DFT results

Formula  Symmetry  System  Functional  Volume [Å³/atom]  measured
SrFeCO2  P4/mmm  -  SevenNet-0 (machine-learned potential)  11.8  -
Al2Ga2NP3  R3m  -  GGA-PBEsol  18.1  -
CdZnSe2  P63mc  -3% biaxial strain in the (0001) plane  PET-OMat-S (machine-learned potential)  25.6  -
Ta5N6  P63/mcm  -  MACE-MPA-0 (machine-learned potential)  11.2  volume = 10.92 Å³/atom (diffraction)
YGaAl2N4  P-42m  -  PET-MAD-S 1.6 (machine-learned potential)  12.4  -
CoNi2Si6  P-3m1  ε_biax = +1.5% in the (0001) plane  revPBE  13.7  -
rock-salt YN  -  -  GGA-PBE  14.7  volume = 14.65 Å³/atom (diffraction)
Ga6Al2NAs7  P3m1  -  GFN1-xTB (tight binding)  22.0  -
LiCuTi4S8  F-43m  -  PET-OMAD-S (machine-learned potential)  17.5  -
Ta3VS10  Cm  -  PET-MAD-S 1.6 (machine-learned potential)  25.3  -
MnO2  P42nm  -  GGA-PBE  9.4  MnO2 (P42/mnm): volume = 9.21 Å³/atom (diffraction)
IrCu2  I4/mmm  ε_biax = -0.5% in the (110) plane  CHGNet 0.3.0 (machine-learned potential)  13.0  -